First-principles data

Within r2SCAN+rVV10, AgHgInS₃ (C222₁) is found to have an energy of formation of -0.43 eV per atom.
La₂Te₃ (Pnma) was studied in r2SCAN+rVV10, where its energy of formation equals -1.89 eV per atom. As measured, La2Te3 (I-43d) has a formation enthalpy of -724 kJ/mol (298 K).
N₄Th₅Y (P-3m1) was studied in r²SCAN, where its energy of formation equals -1.32 eV per atom.
Pd₂PoTe (P-6m2) was studied in PBEsol, where its energy of formation equals -0.34 eV per atom.
CuO₆Ta₂ (Immm) was studied in r2SCAN+U, where its energy of formation equals -2.65 eV per atom.
Within HSE06, BClMg₂N₂ (P6₃/mmc) is found to have an energy of formation of -1.24 eV per atom.
Within r²SCAN, Cd₂Mg₆S₇Se (I4/mmm) is found to have an energy of formation of -1.39 eV per atom.
Within r²SCAN, Ba₂O₅W (P4mm) is found to have an energy of formation of -2.86 eV per atom.
Within r²SCAN, GaMg₂NbO₆ (R3) is found to have an energy of formation of -2.74 eV per atom.
aragonite-type BaCO₃ was studied in r²SCAN, where its energy of formation equals -2.45 eV per atom. In experiments on it, the formation enthalpy is -1216 kJ/mol (298 K).
Zn3Al (R-3m) was studied in r²SCAN, where its energy of formation equals 0.02 eV per atom.
BeCdP₄Zn₂ (Pc) was studied in r²SCAN, where its energy of formation equals -0.17 eV per atom.
B₄N₃Sc₅ (P-3m1) was studied in r²SCAN, where its energy of formation equals -1.52 eV per atom.
AcGe₂NiSi (I4mm) was studied in r²SCAN, where its energy of formation equals -0.58 eV per atom.
NiO₅Pd₄ (P4₂/m) was studied in r2SCAN+U, where its energy of formation equals -0.74 eV per atom.
Within r²SCAN, NiTc₇ (Pmmn) (without spin polarization) is found to have an energy of formation of -0.05 eV per atom.
Within r²SCAN, CN₂TiV₂ (P6₃/mmc) is found to have an energy of formation of -1.20 eV per atom.
Within r²SCAN, Cs₂HfNi₃Te₆ (R-3m) is found to have an energy of formation of -0.56 eV per atom.
CrFe₃Si₄ (R3) was studied in r²SCAN, where its energy of formation equals -0.24 eV per atom.
BiO₃RbSr (P2₁3) was studied in r²SCAN, where its energy of formation equals -1.88 eV per atom.
Within r²SCAN, tetragonal BMo is found to have an energy of formation of -0.53 eV per atom. Measurements on it find a formation enthalpy of -104 kJ/mol (at 298 K).
Within HSE06+D3, AgAlInLiSe₄ (I-4) is found to have an energy of formation of -0.86 eV per atom.
Within r²SCAN, LiN₄Zr₃ (I4/mmm) is found to have an energy of formation of -1.76 eV per atom.
BeNi₂Si₂ (P-3m1) was studied in r²SCAN, where its energy of formation equals -0.47 eV per atom.
Cu₅O₈V₂ (P2₁/c) was studied in r2SCAN+U, where its energy of formation equals -1.41 eV per atom.
Within r2SCAN+rVV10, GaMgSbSe (Pmm2) is found to have an energy of formation of -0.76 eV per atom.
I₂Sn (Fd-3m) (without spin polarization) was studied in r2SCAN+rVV10, where its energy of formation equals -0.52 eV per atom. As measured, I2Sn (C2/m) has a formation enthalpy of -0.497 eV/atom (298 K).
BeGeLi₂S₄ (C222₁) was studied in r²SCAN, where its energy of formation equals -1.05 eV per atom.
Within HSE06, Hf₂InN₃Na₂O₂ (R-3m) is found to have an energy of formation of -1.58 eV per atom.
Within r²SCAN, B₂IrW₂ (Pnnm) is found to have an energy of formation of -0.32 eV per atom.
BeGeN2 (Pmc21) was studied in HSE06, where its energy of formation equals -0.69 eV per atom.
AgAl₂GaSb₂Te₂ (P-4m2) was studied in r2SCAN+rVV10, where its energy of formation equals -0.29 eV per atom.